Simulation summary

At the LDA level, L11 NiCu (uniaxially strained by -0.8% along [1-100]) shows a mean atomic volume of 10.3 Å3/atom. According to PBE, trigonal CoCuSn2 (No. 164) (-0.8% (11-20) biaxial strain) has a computed Eg of 0.00 eV. According to PBE, InGa2N3 (Cm) (+2% biaxial strain in the (100) plane) has a lattice parameter a of 5.740 Å, a unit-cell parameter b of 10.22 Å, a unit-cell parameter c of 5.898 Å, a D_calc of 6.053 g/cm3, an average nearest-neighbor distance of 2.011 Å and a d_min(Ga–first shell) of 1.957 Å. At the PBE level, cubic Cs2AgYCl6 (No. 225) shows a computed lowest direct bandgap of 4.112 eV. At the PBEsol level, cubic Mo3Pd (No. 221) (same cell size and shape as Mo3Ni) shows a bulk modulus K of 354 GPa. At the PBEsol+U level, monoclinic KBiTi2O6 (No. 12) (same cell size and shape as KBiZr2O6) shows a mh* (harmonic average over directions) of 0.748 m_e. According to PET-MAD-S 1.6 (machine-learned potential), WMo2N3 (C2/m) (C2/m order with 33% unlike pairs) has an E_f of -0.45 eV atom⁻¹. At the PBE level, orthorhombic DyV2Fe10 (No. 71) shows a mean atomic volume of 12.9 Å3/atom. According to PET-OMat-S (machine-learned potential), tetragonal Ga2NAs (No. 115) (same cell size and shape as Ga2NP) has a Hill-averaged shear modulus GH of 58.80 GPa, a Young's modulus (Voigt–Reuss–Hill average) of 152.0 GPa, a single-crystal elastic constant C11 of 238.0 GPa, a single-crystal elastic constant C12 of 42.84 GPa, a single-crystal elastic constant C13 of 89.71 GPa and a single-crystal elastic constant C33 of 178.5 GPa. At the MACE-MPA-0 (machine-learned potential) level, monoclinic Sn3C2Ge (No. 8) shows an E_f of 0.61 eV atom⁻¹. According to CHGNet 0.3.0 (machine-learned potential), orthorhombic SnGeO4 (No. 65) (uniaxially strained by +1.5% along [100]) has a frequency of the lowest Γ-point optical mode (negative values denote imaginary frequencies) of 101.7 1/cm. According to rVV10, monoclinic MnCl2 (No. 12) (-1.2% (001) biaxial strain) has a computed Eg of 1.70 eV. According to r2SCAN+rVV10, hcp Li (No. 194) has a N(E) within ~0.2 eV of EF of 0.456 states/eV per atom and a mean Fermi velocity ⟨vF⟩ of 8.440 10⁵ m/s. At the PBE+D3(BJ) level, tetragonal CdHgBr4 (No. 115) (+2% (001) biaxial strain, out-of-plane dimension fixed) (remark: without LO-TO splitting) shows a maximum zone-center phonon frequency (no LO-TO splitting) of 181 1/cm. At the r2SCAN+D3(BJ) level, rhombohedral Ba2NdSbO6 (No. 148) (uniaxially strained by -1.2% along [0001]) (remark: 4f moments left out) shows a maximum atom-resolved spin moment of 0.000 μ_B. According to PBE, rhombohedral PbGe2Si2 (No. 160) (pressurized to 1 GPa) has a lattice parameter a of 4.144 Å, a unit-cell parameter c of 51.06 Å, a D_calc of 5.360 g/cm3, an average nearest-neighbor distance of 2.470 Å and an average distance from the Pb site to its 4 nearest neighbors of 2.640 Å. At the PBEsol level, monoclinic YGa2AlN4 (No. 6) shows a mean atomic volume of 12.6 Å3/atom. According to r2SCAN, Ge2STe (P4/mmm) has an E_f of 0.03 eV atom⁻¹. At the PBEsol level, orthorhombic Zn7SSe6 (No. 44) (uniaxially strained by -1.2% along [100]) shows a distance from sulfur to the furthest atom in its first coordination sphere of 2.351 Å and a mean transverse strain ε_trans of 0.369 %. According to HSE06@PBE, cubic Rb2TaNbO6 (No. 225) has a computed Eg of 3.57 eV. According to PBE, orthorhombic InAlAs2 (No. 31) (same cell size and shape as GaAlAs2) (remark: doubtful) has a mean clamped-ion dielectric constant of 10.75 and a direction-averaged n(0) of 3.279. According to r2SCAN, monoclinic TaNbVN3 (No. 6) has a N(E) within ~0.4 eV of EF of 0.112 states/eV per atom. At the LDA level, MnP-type NiGe (-2% (010) biaxial strain) shows a N(E) within ~0.2 eV of EF of 0.304 states/eV per atom. At the HSE06 level, TlLiI2 (P4/mmm) shows a computed Eg of 2.19 eV. At the r2SCAN level, ThOs2Si2 (I4/mmm) (+3% uniaxial strain along [001]) shows a frequency of the lowest Γ-point optical mode (negative values denote imaginary frequencies) of 93.57 1/cm. At the EAM (force field) level, hexagonal PdAg3 (No. 187) shows a single-crystal elastic constant C44 of 26.19 GPa, a Poisson's ratio (Hill) of 0.359, a longitudinal sound velocity vl (polycrystalline) of 3.837 km s⁻¹, a transverse elastic wave velocity in the polycrystal of 1.798 km s⁻¹ and a Debye temperature from elastic wave velocities of 236.7 K. At the PBE level, Nb2W5 (C2/m) (-1.5% biaxial strain in the (010) plane) shows a N(E) within ~0.2 eV of EF of 0.426 states/eV per atom, a strain energy Es of 10.76 meV/atom and a mean in-plane stress σ∥ (positive = tensile) of -7.183 GPa. At the LDA level, rhombohedral Li2NbOsO6 (No. 146) (+2.4% (0001) biaxial strain) shows a N(E) within ~0.2 eV of EF of 0.553 states/eV per atom, a strain energy Es of 6.609 meV/atom and a mean in-plane stress σ∥ (positive = tensile) of 4.621 GPa. At the r2SCAN level, Nb3Mo3PtAl (R3) (+1% uniaxial strain along [0001]) shows a computed Eg of 0.00 eV. At the PBE+D3(BJ) level, In4Ga3P6As (Cm) (remark: doubtful: it includes the strain energy of another functional's geometry) shows an E_f of -0.29 eV atom⁻¹. According to LDA, rutile VO2 (P42/mnm) (+2% uniaxial strain along [100], other dimensions held) has a computed Eg of 0.00 eV. As measured, unstrained VO2 (phase not stated) has a band gap of 0.61 eV (semiconducting phase, from analysis of transport data, electrical measurements). According to MACE-MPA-0 (machine-learned potential), rock-salt NaI (uniaxially strained by -1.5% along [111]) (remark: without LO-TO splitting) has a maximum zone-center phonon frequency (no LO-TO splitting) of 101 1/cm. Experiment gives NaI (Fm-3m) a highest zone-centre phonon of 115 cm⁻¹ (film, far-infrared transmission).